DFT results

Formula & Space group & System & lab value & Functional & Remark & Result \\
\hline
Ag8Cu & No. 164 & - & - & LDA & - & density of states within about 0.2 eV of the Fermi level 0.273 states/eV per atom \\
ScMn2Ga4 & No. 139 & - & - & MACE-MPA-0 (machine-learned potential) & - & formation energy -0.35 eV per atom \\
Hg2Cd2SeTe3 & No. 156 & - & - & LDA & doubtful: it includes the strain energy of another functional's geometry & formation energy -0.24 eV per atom \\
Na4HClBr2 & No. 10 & - & - & r2SCAN & - & formation energy -1.50 eV per atom \\
Ir2GaB & No. 63 & - & - & RPA@r²SCAN & - & formation energy -0.30 eV per atom \\
Na2BaSrB2O6 & C2/m & C2/m order with 40% unlike pairs & - & SevenNet-l3i5 (machine-learned potential) & - & energy relative to the Cm order -1.142 meV/atom \\
BaAl2Hf2O8 & P-3 & - & - & evGW0@PBEsol & - & theoretical band gap 6.33 eV \\
W3GaC2 & No. 194 & - & - & RPA@r²SCAN & - & formation energy 0.14 eV per atom \\
SnGeO3 & No. 63 & - & - & MACE-MPA-0 (machine-learned potential) & - & bulk modulus 41 GPa \\
AgInSTe & No. 160 & - & - & HSE06 & - & lowest optical phonon at the zone centre (negative if imaginary) 24.85 cm⁻¹ \\
87R-SiC & No. 160 & +2.4% biaxial strain in the (0001) plane & unstrained SiC (R3m): volume 10.36 Å³/atom (diffraction) & r2SCAN & - & volume 10.8 Å³ per atom \\
CuGaSi2O6 & No. 146 & at 10 GPa & - & GLLB-SC & - & electron effective mass 0.40 electron masses \\
BaIrPb & No. 129 & - & - & r2SCAN & - & density of states within about 0.2 eV of the Fermi level 0.690 states/eV per atom \\
FePt6Au & No. 139 & - & - & r2SCAN & - & theoretical band gap 0.00 eV \\
FePtPdMn & No. 119 & - & - & OFR2 & - & density of states within about 0.2 eV of the Fermi level 0.503 states/eV per atom; mean Fermi velocity 3.441 10⁵ m/s; spin polarisation near the Fermi level 33.20 %; largest spin moment on one atom 3.683 μB \\
FeIr2Co & Pmmn & -1% biaxial strain in the (001) plane & - & PBEsol+DMFT & - & largest lasting moment of a d shell in the paramagnet 1.133 μB; largest instantaneous moment of a d shell 2.085 μB; mass enhancement of the quasiparticles 1.875 \\